Calculated properties

LAK run on LiLu4GaS8 (space group F-43m) finished: theoretical band gap = 1.31 eV
HSE run on MoSe2, sheet finished: theoretical band gap = 2.06 eV
GGA-PBE run on MgCd2ZnTe4 (space group No. 82) finished: theoretical band gap = 1.10 eV
GGA-PBEsol run on CSn3 (space group No. 6) finished: theoretical band gap = 0.00 eV
GGA-PBEsol run on TaWNb (space group No. 156) finished: theoretical band gap = 0.00 eV
GGA-PBE run on NaLiBa2As2 (space group P-62m), +1.5% biaxial strain in the (10-10) plane finished: theoretical band gap = 0.73 eV
GGA-PBE run on GeSi3 (space group P3m1) finished: theoretical band gap = 0.43 eV
GGA-PBE run on YRe2SiC (space group Cmcm), +2% biaxial strain in the (001) plane, other dimensions held finished: theoretical band gap = 0.00 eV
GGA-PBEsol run on PtAg2Cu3 (space group No. 8) finished: theoretical band gap = 0.00 eV
revTPSS run on alpha-Zr (space group No. 194) finished: theoretical band gap = 0.00 eV [measured: band gap = 0 eV (a metal, no gap)]
HSE06@PBE run on Ge4SSe3 (space group P21), +2.4% uniaxial strain along [010], other dimensions held finished: theoretical band gap = 1.49 eV [measured: GeS0.25Se0.75 (alloy, Pnma): band gap = 1.27 eV (nanostructure, diffuse reflectance)]
DFT-LDA run on InS (space group No. 160) finished: theoretical band gap = 0.65 eV [measured: InS (orthorhombic, Pnnm): band gap = 1.9 eV]
HSE06@PBE run on SnSi5C6 (space group No. 146), (0001) in-plane biaxial strain of -1.6% finished: theoretical band gap = 3.05 eV
DFT-LDA run on GeSi6C (space group No. 6), (010) in-plane biaxial strain of +2% finished: theoretical band gap = 0.00 eV
HSE06@PBE run on anti-Ruddlesden-Popper Sr4Sb2O finished: theoretical band gap = 1.62 eV
GW (G0W0 from PBE) run on CdMgF4 (space group No. 65) finished: theoretical band gap = 7.63 eV
TPSS run on Pb2SSe (space group No. 123), +2% strain applied along the [001] axis finished: theoretical band gap = 0.35 eV [measured: unstrained PbS0.5Se0.5 (alloy, Fm-3m): band gap = 0.33 eV (300 K)]
GGA-PBEsol run on LuY2N3 (space group No. 164) (remark: doubtful: the gap is so narrow that the bands may be crossed or inverted) finished: theoretical band gap = 0.05 eV
GW (G0W0 from PBEsol) run on 1T-HfSe2 (space group P-3m1), +1% biaxial strain in the (0001) plane finished: theoretical band gap = 0.91 eV [measured: unstrained HfSe2 (P-3m1): band gap = 1.31 eV (20 K, transmittance and thermoreflectance)]
GGA-PBE run on RuB4 (space group Pnnm), at 2 GPa finished: theoretical band gap = 0.00 eV
r2SCAN+rVV10 run on TlGaTi2S6 (space group No. 25) finished: theoretical band gap = 0.39 eV
PBE0 run on w-BN (space group No. 186) finished: theoretical band gap = 7.33 eV [measured: BN (hexagonal, P63/mmc): band gap = 5.8 eV (298 K)]
PBE+D3(BJ) run on Cs2InBiBrCl5 (space group I4mm), -2.25% uniaxial strain along [001] finished: theoretical band gap = 1.23 eV
DFT-LDA run on ZrTiS4 (space group No. 166) finished: theoretical band gap = 0.00 eV